W₃NbTa₂ (R3̄m) by r2SCAN meta-GGA → D(E) averaged from about 0.4 eV below to about 0.4 eV above E_F 0.598 states/eV per atom
CdPb₂S₃ (Immm) by r2SCAN meta-GGA → volume 24.5 Å^3/atom
rock-salt TaC by DFT (PBEsol) → K_0 346 GPa [lab value: bulk modulus = 330 GPa]
CoLaSr (Cmcm) by r2SCAN+rVV10 → formation enthalpy 0.13 eV per atom
InAlAg₂La (P4/mmm), 2 + 2 superlattice by DFT (PBEsol) → D(E) averaged from about 0.4 eV below to about 0.4 eV above E_F 0.634 states/eV per atom
PbSnCo (P4/nbm), 2 + 2 superlattice by SevenNet-0 (machine-learned potential) → K_0 78 GPa
VZrTe₄ (P3̄m1), 1 + 1 superlattice by rev-vdW-DF2 → D(E) averaged from about 0.4 eV below to about 0.4 eV above E_F 0.644 states/eV per atom, spin polarisation near the Fermi level 47.27 %, maximum atom-resolved spin moment 1.353 μB
Ni₃PtCo₂ (P3m1) by PBEsol+SOC → total magnetic moment per atom 0.94 Bohr magnetons per atom
TlCaSCl, 2D slab, two layers, turned 180°, Tl over S by r2SCAN+rVV10 → cell parameter a 4.036 angstrom, ⟨d_NN⟩ 2.805 angstrom, z_max − z_min of the atomic positions 12.83 angstrom, distance between the centres of the two layers 8.025 angstrom
Co₃MoNb₂Ti₂ (P4mm), 2 + 2 superlattice by PET-OMat-S (machine-learned potential) → G_VRH 50.50 GPa, Hill-averaged Young's modulus 137.8 GPa, frequency of the highest optical mode at Γ in the computed cell 300.6 cm-1, Poisson's ratio from the Hill-averaged bulk and shear moduli 0.364, longitudinal wave speed c_L in a polycrystal 5.478 km/s, polycrystalline shear wave velocity 2.534 km/s
LaCaSe₂ (P4/mmm) by r2SCAN meta-GGA → cell parameter a 4.265 angstrom, lattice parameter c 6.043 angstrom, crystal density 5.090 g/cm3, ⟨d_NN⟩ 3.016 angstrom, average distance d_avg from Se to the 6 nearest atoms 3.018 angstrom
NbCrB3 (C2/m), 2 + 2 superlattice by DFT (PBEsol) → total magnetic moment per atom 0.08 Bohr magnetons per atom
MoAsP (Pca2₁), 2 + 2 superlattice by HSE06 hybrid DFT → D(E) averaged from about 0.4 eV below to about 0.4 eV above E_F 0.134 states/eV per atom
Pt2Co3Cu3 (R-3m), 1 + 1 superlattice by r2SCAN-L (remark: doubtful: it includes the strain energy of another functional's geometry) → formation enthalpy 0.01 eV per atom
PtNiYB₂C (Cmmm), 2 + 2 superlattice by MACE-MPA-0 (machine-learned potential) → K_0 180 GPa
Cr (Im3̄m) by M06-SX → calculated E_gap 0.00 eV [lab value: band gap = 0 eV (bcc, a metal, no gap)]
InS (Pnnm) by HSE06+BSE → 50th-percentile optical transition energy 4.165 eV
NbSnAs (P4/nmm) by HSE06 hybrid DFT → D(E) averaged from about 0.4 eV below to about 0.4 eV above E_F 0.246 states/eV per atom
BiSeI (P6₃mc) by HSE06+D3(BJ) → formation enthalpy -0.61 eV per atom [lab value: BiSeI (Pnma): formation enthalpy = -103 kJ/mol (at 298 K, by electromotive force measurements)]
SnZnTi₆ (P4/mmm), 1 + 1 superlattice by r2SCAN meta-GGA → volume 17.0 Å^3/atom
TaCoIr (Pmma), 2 + 2 superlattice by r2SCAN meta-GGA → volume 14.0 Å^3/atom
Sc₂C (Fd3̄m) by DFT (PBEsol) → volume 17.2 Å^3/atom
Zn₂SiGeP₂Sb₂ (P1), 1 + 1 superlattice by MS0 → m_h* (harmonic average over directions) 0.188 mₑ
BSe, 2D slab, two layers, turned 180°, Se over a hollow by mBEEF → calculated E_gap 2.88 eV
PtCu3 (I4/mmm) by DFT (PBEsol) → D(E) averaged from about 0.4 eV below to about 0.4 eV above E_F 0.325 states/eV per atom
WHfSi (Pnma) by SG4 → formation enthalpy -0.72 eV per atom
NbC (P6̄m2) by PET-OMat-S (machine-learned potential) → volume 11.8 Å^3/atom [lab value: NbC (Fm-3m): volume = 11.16 Å³/atom (diffraction)]
SnSc₄GeS₂ (P2/m), 1 + 1 superlattice by PET-MAD-S 1.6 (machine-learned potential) (remark: doubtful: it relaxed to a cell whose proportions differ from the given one's by over 8%) → formation enthalpy -1.41 eV per atom
NbS2H, sheet, two layers, parallel, S over S by HSE06+D3 → calculated E_gap 2.92 eV
SnCo₂Cu (P4/mmm) by DFT-LDA → D(E) averaged from about 0.4 eV below to about 0.4 eV above E_F 1.224 states/eV per atom, spin polarisation near the Fermi level -45.61 %, maximum atom-resolved spin moment 0.519 μB
Sc₂AgCuS₄ (P222₁), 2 + 2 superlattice by DFT (PBEsol) → conduction-band effective mass 0.90 mₑ
MgCaSrBa (P4mm), 1 + 1 superlattice by MACE-MPA-0 (machine-learned potential) → G_VRH 9.78 GPa, Hill-averaged Young's modulus 24.42 GPa, c11 25.45 GPa, c12 10.39 GPa, c13 13.48 GPa, c33 19.98 GPa